Computed values

Compound	Symmetry	Case	expt.	Theory	Remark	Result
CuRh2Si	Fm-3m	Mn_{Cu} center, substitution level 1/8	-	HSE	-	energy of substitution -0.88 eV
AlCuCa	P31m	-	-	OFR2	-	density of states within about 0.4 eV of the Fermi energy 0.532 states/eV per atom
RuAgCsCl6	P312	-	-	PBEsol+DMFT	-	calculated band gap Eg 0.00 eV
NbTiSc2Ge2	P-4m2	-	-	PET-OMAD-S (machine-learned potential)	-	E_f -0.75 eV atom⁻¹
BaTeSe2	C2/c	(001) face, 10.8 Å thick	-	HSE	-	ionization energy 5.35 eV
PtTi10Sb5	I422	neutral Ti_{Sb} center (next to 2 Pt and 8 Ti), 32 atoms per supercell	-	N12	-	density of states within about 0.4 eV of the Fermi energy 1.099 states/eV per atom
Zr6C3N2	C2/m	(110) face, 14.1 Å thick	-	r²SCAN+D3(BJ)	-	workfunction 2.86 eV
PdMgSr	-	(100) film, thickness ~8 Å, Au replacing the outermost Pd atoms	-	SCAN+rVV10	-	workfunction 3.75 eV
Ag5Au3CuSn2	Cm	-	-	WC	doubtful: it includes the strain energy of another functional's geometry	Au8CuSn2–Ag8CuSn2 mixing energy (C2/m endmembers as reference) 25.53 meV/atom
YGeS	P4/nmm	(101) face, 17.2 Å thick	-	r²SCAN	-	E_surf 0.86 J/m²
In4CuMg	I4/mcm	neutral V_{Cu} center, 24 atoms per supercell	-	r²SCAN	-	density of states within about 0.4 eV of the Fermi energy 0.330 states/eV per atom
ordered Ba0.5Sr0.25Ca0.25TiO3	I4mm	-	-	r²SCAN	-	D_calc 5.292 g/cm3; mean NN distance 2.079 Å; unit-cell parameter a 5.566 Å; c-axis lattice parameter 15.91 Å; Sr–neighbour distance averaged over the 12 closest atoms 2.759 Å; Ca–neighbour distance averaged over the 12 closest atoms 2.752 Å
AlAg7	Pmmm	-	-	r²SCAN	-	density of states within about 0.4 eV of the Fermi energy 0.258 states/eV per atom
ZnY4N3	P6_3/mmc	neutral N_{i} center, pure-element reservoirs, 48-atom supercell	-	r²SCAN	-	formation energy -1.17 eV
InCu2Lu2	P4/mbm	(100) face, 7.2 Å thick	-	r²SCAN+D3(BJ)-ATM	-	workfunction 3.42 eV
ZnTe	Pmmn	(010) surface, 19.8 Å film	ZnTe (F-43m): ionisation energy 5.79 eV	PBEsol+D3(BJ)	-	ionization energy 5.08 eV
TiSn2O4	P4_2/mbc	Cu_{Sn} center, substitution level 1/8	undoped TiSn2O4 (P42/mbc): band gap 1.5 eV (powder, surface photovoltage spectroscopy)	GGA-PBEsol	-	calculated largest energy gap near the Fermi level 0.893 eV; calculated gap between the highest occupied and lowest unoccupied levels 0.000 eV
Zn4CaGe3	P4/mmm	neutral V_{Ca} center, pure-element reservoirs, 32-atom supercell	-	BEEF-vdW	doubtful: it includes the strain energy of another functional's geometry	formation energy 1.71 eV
RuNi6Cu	P4/mmm	neutral Cu-on-Ru antisite, 32-atom cell	-	GGA-PBEsol	doubtful	net spin magnetic moment per cell 7.633 μ_B
MnGaSn	I4/mmm	-	-	r²SCAN	doubtful	elastic stiffness constant C44 45.77 GPa; Poisson's ratio νH in the Hill approximation 0.243; longitudinal wave speed cL in a polycrystal 3.954 km s⁻¹; polycrystalline shear wave velocity 2.305 km s⁻¹; θD^el 285.4 K
InPd2Sb	P2_1/c	-	-	SevenNet-l3i5 (machine-learned potential)	-	E_f -0.48 eV atom⁻¹
Rh2Ca2Sb	C2/c	-	-	GGA-PBEsol	-	density of states within about 0.2 eV of the Fermi energy 0.329 states/eV per atom; arithmetic mean of the Voigt and Reuss shear moduli 34.24 GPa; Young's modulus (Voigt–Reuss–Hill average) 89.89 GPa; Poisson's ratio νH in the Hill approximation 0.313; longitudinal wave speed cL in a polycrystal 4.456 km s⁻¹; polycrystalline shear wave velocity 2.326 km s⁻¹
Nb2W2S7Te	P3m1	neutral S-on-W antisite (site 2 of 2), 36-atom cell	-	DFT-LDA	doubtful: the cells may differ in a second way, such as a distortion that only some of them made, so their differences needn't come from the stated change	density of states within about 0.4 eV of the Fermi energy 0.390 states/eV per atom
La2MgGeO6	R-3	neutral Mg_{La} center, pure-element reservoirs, 30-atom supercell	-	SevenNet-l3i5 (machine-learned potential)	-	formation energy 4.72 eV